First-principles data

C10H24Cu2N4O8 [P-1, triclinic], pressure: 2 GPa / DFT (LDA) (remark: not the ground state; doubtful) / hole mass (harmonic mean over directions): 2.166 m_e
ordered CdSe0.2Te0.8 [I-4, tetragonal], +4.5% [110]/[001] shear strain / DFT (PBEsol) / hole mass (harmonic mean over directions): 0.147 m_e / energy relative to the unstrained cell: 4.218 meV/atom / shear stress: 0.909 GPa
C7H7NO3Te [P-1, triclinic] / r²SCAN+D3(BJ) (remark: doubtful) / hole mass (harmonic mean over directions): 1.917 m_e
Mg2Pb3Se3S2 [Imm2, orthorhombic], uniaxially strained by +1.5% along [100], zero transverse strain / DFT (PBEsol) / hole mass (harmonic mean over directions): 0.289 m_e / energy relative to the unstrained cell: 1.654 meV/atom / uniaxial stress, positive in tension: 1.490 GPa
Ne (neon) [Im-3m, cubic] / GLLB-SC (remark: doubtful) / hole mass (harmonic mean over directions): 7.968 m_e
PbCdF4 [P4/mmm, tetragonal], pressure: 15 GPa / DFT (PBEsol) / hole mass (harmonic mean over directions): 2.049 m_e
YOI [R-3m], -2.4% biaxial strain in the (0001) plane / rev-vdW-DF2 / hole mass (harmonic mean over directions): 0.602 m_e / energy relative to the unstrained cell: 13.24 meV/atom / mean in-plane stress, positive in tension: -3.908 GPa
MgPb3Se2Te2 [R3m], -3% biaxial strain in the (10-10) plane, other dimensions held / DFT (PBEsol) (remark: doubtful: the gap is so narrow that the bands may be inverted) / hole mass (harmonic mean over directions): 0.115 m_e
MoSeTe [Cm, monoclinic], -1.5% isotropic strain within the (100) plane / DFT (LDA) (remark: doubtful) / hole mass (harmonic mean over directions): 1.623 m_e
KYS2 [P63/mmc, hexagonal] / DFT (PBEsol) / hole mass (harmonic mean over directions): 0.660 m_e / shear modulus (Hill average): 29.12 GPa / Young's modulus (Hill average): 72.25 GPa / elastic constant C11: 92.91 GPa / elastic constant C12: 29.17 GPa
InS [Pnnm], +0.5% uniaxial strain along [001] / DFT (PBEsol) (remark: doubtful: it relaxed to a cell whose proportions differ from the given one's by over 8%) / hole mass (harmonic mean over directions): 0.310 m_e / energy relative to the unstrained cell: 0.090 meV/atom / uniaxial stress, positive in tension: 0.307 GPa
ordered CaSe0.8Te0.2 [I4/m, tetragonal] / TASK / hole mass (harmonic mean over directions): 0.488 m_e
YGaCl6 [R-3, rhombohedral] / LMBJ (remark: doubtful) / hole mass (harmonic mean over directions): 3.158 m_e
CsMg4SbAs2 [P4/mmm, tetragonal], -1% isotropic strain within the (100) plane / DFT (PBEsol) / hole mass (harmonic mean over directions): 0.483 m_e / energy relative to the unstrained cell: 1.332 meV/atom / mean in-plane stress, positive in tension: -0.634 GPa
In2Si2O7 (indium disilicate) [P21/m, monoclinic] / DFT (r2SCAN) (remark: doubtful) / hole mass (harmonic mean over directions): 3.710 m_e
CsAgC2 [P42/mmc, tetragonal] / DFT (LDA) (remark: doubtful: it relaxed to a cell whose proportions differ from the given one's by over 8%) / hole mass (harmonic mean over directions): 1.214 m_e
ordered Ta0.5Nb0.5N [Imm2, orthorhombic], biaxially strained by -3% in the (001) plane, cell otherwise fixed / SCAN / hole mass (harmonic mean over directions): 0.728 m_e
CaMg2NiSe4 [Fmmm, orthorhombic] / DFT (r2SCAN) (remark: doubtful) / hole mass (harmonic mean over directions): 0.573 m_e
Ga2AlB2P5 [R3m, rhombohedral] / DFT (PBEsol) / hole mass (harmonic mean over directions): 0.309 m_e
Pb4Hf3O10 [I4/mmm] / MGGAC / hole mass (harmonic mean over directions): 0.590 m_e
cubic CsPbBr3 [Pm-3m], -0.5% uniaxial strain along [110] / DFT (PBEsol) / hole mass (harmonic mean over directions): 0.130 m_e / energy relative to the unstrained cell: 0.048 meV/atom / uniaxial stress, positive in tension: -0.070 GPa [lab value: unstrained CsPbBr3 (Pnma): hole mass = 0.26 m_e (angle-resolved photoelectron spectroscopy)]
ordered Ga0.875Al0.125Te0.25Se0.75 [P3m1, trigonal], +1% [1-100] uniaxial strain / GLLB-SC / hole mass (harmonic mean over directions): 0.352 m_e
Ga2Al5Sb7 [R3m] / vdW-DF2 / hole mass (harmonic mean over directions): 0.091 m_e
RbMg4As3 [P4/mmm, tetragonal], at the lattice parameters of RbMg4Sb3 / DFT (PBEsol) / hole mass (harmonic mean over directions): 0.758 m_e